Computed values

Q: What does MS-B86bl give for PdPtCoTe6 (P312) (remark: doubtful: it includes the strain energy of another functional's geometry)?
A: The energy of formation is -0.38 eV/atom.

Q: What does DFT-PBEsol give for monoclinic Mg2O4SnZn (P2/m)?
A: The lowest optical phonon at the zone centre (negative if imaginary) is -54.57 cm⁻¹.

Task: estimate the DFT-r2SCAN result for cubic Co5NiS8 (F-43m).
Answer: lattice constant a 9.276 Å, density 5.075 g/cm³ and mean distance to the nearest neighbour 2.166 Å

Task: estimate the PET-MAD-S 1.6 (machine-learned potential) result for tetragonal tungsten digermanide (I4/mmm) ((001) in-plane biaxial strain of +2.4%).
Answer: volume 15.6 Å³/atom

Q: What does BEEF-vdW give for Cd5Hg3S8 (P3m1) (P3m1 order with 25% unlike pairs)?
A: The theoretical smallest direct gap is 0.334 eV.

Task: estimate the GW (G0W0 from HSE06) result for orthorhombic LiO4ScZn2 (Aem2).
Answer: theoretical band gap 5.12 eV

Q: What does DFT-r2SCAN give for orthorhombic La4PtSe3 (Cmmm) ([010] axis strained uniaxially by +0.5%)?
A: The longest distance from Se to its first shell of neighbours is 3.155 Å and the mean transverse strain is -0.096 %.

Q: What does rev-vdW-DF2 give for monoclinic ordered PdTe0.5Se1.5 (Pc) ((010) in-plane biaxial strain of +0.75%)?
A: The density of states within about 0.4 eV of the Fermi level is 0.580 states/eV per atom, the energy relative to the unstrained cell is 0.521 meV/atom and the mean in-plane stress, positive in tension is 0.660 GPa.

Task: estimate the DFT (LDA) result for trigonal F6InMnV (P312) ([11-20] axis strained uniaxially by -3.6%).
Answer: largest spin moment on one atom 4.394 μB

Experimentally, unstrained SnS (orthorhombic, Pnma) has a band gap of 1.1 eV (approximate).
Q: What does evGW@r2SCAN give for β-SnS (Cmcm) (+1% biaxial strain in the (010) plane)?
A: The theoretical band gap is 1.04 eV.

Q: What does r2SCAN+D3(BJ) give for hexagonal Bi2Se9Si3 (P6_3/m)?
A: The energy of formation is -0.32 eV/atom.

Experimentally, LaFeO3 (Pnma) has a volume of 12.11 Å³/atom (diffraction).
Task: estimate the DFT-r2SCAN result for cubic LaFeO3 (Pm-3m).
Answer: volume 11.8 Å³/atom

Q: What does DD-r2SCANH give for triclinic C6H12N2PdS4 (P-1) (under an applied pressure of 3 GPa)?
A: The theoretical band gap is 4.06 eV.

Task: estimate the WC result for rhombohedral HfO3Zn (R-3) (under an applied pressure of 6 GPa).
Answer: theoretical smallest direct gap 4.512 eV

Task: estimate the PBEsol+DMFT result for tetragonal NSc2TiZn (P4/mmm) ([001] axis strained uniaxially by -1.5%).
Answer: largest lasting moment of a d shell in the paramagnet 0.223 μB, largest instantaneous moment of a d shell 1.617 μB and mass enhancement of the quasiparticles 1.165

Q: What does PET-OMat-S (machine-learned potential) give for YHf4Ni5 (P4/mmm)?
A: The shear modulus (Hill average) is 37.30 GPa, the Young's modulus (Hill average) is 102.0 GPa, the elastic constant C11 is 170.3 GPa, the elastic constant C12 is 105.1 GPa, the elastic constant C13 is 105.2 GPa and the elastic constant C33 is 177.1 GPa.

Task: estimate the SG4 result for tetragonal Mg2SnTe4 (I-42m).
Answer: hole mass (harmonic mean over directions) 0.546 m_e, shear modulus (Hill average) 8.70 GPa, Young's modulus (Hill average) 22.57 GPa, elastic constant C11 25.17 GPa and elastic constant C12 9.80 GPa

Q: What does optB88-vdW give for tetragonal Al3BiTe2 (I4/mmm)?
A: The theoretical band gap is 0.00 eV.

Experiment gives In0.8Ga0.2P (alloy, F-43m) a band gap of 1.54 eV (single crystal, 300 K, direct, absorption).
Q: What does vdW-DF-C09 give for tetragonal ordered In0.8Ga0.2P (I-4)?
A: The theoretical band gap is 0.72 eV.

Q: What does SevenNet-0 (machine-learned potential) give for SrCaCu2F8 (I422)?
A: The volume is 13.9 Å³/atom.

Experiment gives unstrained Co2Ta (Fd-3m) a volume of 12.59 Å³/atom (diffraction).
Task: estimate the PET-OMat-S (machine-learned potential) result for C14 Co2Ta (P6_3/mmc) ((0001) in-plane biaxial strain of +0.5%).
Answer: volume 12.7 Å³/atom

Q: What does DFT-PBEsol give for monoclinic ordered RbTe0.75Se0.25 (Pm) ((001) in-plane biaxial strain of -1.5%)?
A: The volume is 36.0 Å³/atom.

Q: What does DFT-HSE06 give for Rh3ReAs4 (Pm) (-1% biaxial strain in the (001) plane)?
A: The volume is 15.2 Å³/atom.

Q: What does PET-OMAD-S (machine-learned potential) give for tetragonal MoZn (I4/mmm) ((100) in-plane biaxial strain of -1%)?
A: The energy relative to the unstrained cell is 2.933 meV/atom and the mean in-plane stress, positive in tension is -3.288 GPa.

Q: What does DFT-PBEsol give for BaCrS2 (P4/nmm) (spins parallel)?
A: The lattice constant a is 4.534 Å, the lattice constant c is 8.934 Å, the density is 4.583 g/cm³ and the mean distance to the nearest neighbour is 2.539 Å.

Q: What does PET-MAD-S 1.6 (machine-learned potential) give for monoclinic Ge5Nb2SiTa (C2)?
A: The volume is 15.8 Å³/atom.

In experiments on SiO2 (P3221), the volume is 12.58 Å³/atom (298 K, diffraction).
Task: estimate the SevenNet-0 (machine-learned potential) result for low quartz (silica).
Answer: volume 13.4 Å³/atom

Q: What does DFT-HSE06 give for orthorhombic BaCuScSe3 (Cmcm) ([100] axis strained uniaxially by -1.5%)?
A: The theoretical band gap is 1.41 eV.

Task: estimate the OFR2 result for cubic HfMnNiRh (F-43m).
Answer: density of states within about 0.2 eV of the Fermi level 0.796 states/eV per atom, mean Fermi velocity 3.880 10⁵ m/s, spin polarisation near the Fermi level -8.84 % and largest spin moment on one atom 3.816 μB

Q: What does TASK give for cubic CaHgKSb (P-43m) (remark: doubtful)?
A: The mean electron mass is 0.41 m_e.

Q: What does DFT (LDA) give for face-centered cubic iridium (+3% biaxial strain in (110), no Poisson relaxation)?
A: The density of states within about 0.2 eV of the Fermi level is 0.973 states/eV per atom, the mean Fermi velocity is 7.482 10⁵ m/s, the energy relative to the unstrained cell is 69.47 meV/atom and the mean in-plane stress, positive in tension is 24.80 GPa.

Q: What does DFT-HSE06 give for tetragonal ordered Ba0.25Ca0.75S (P4/mmm) (same cell size and shape as BaSr3S4)?
A: The theoretical band gap is 3.35 eV.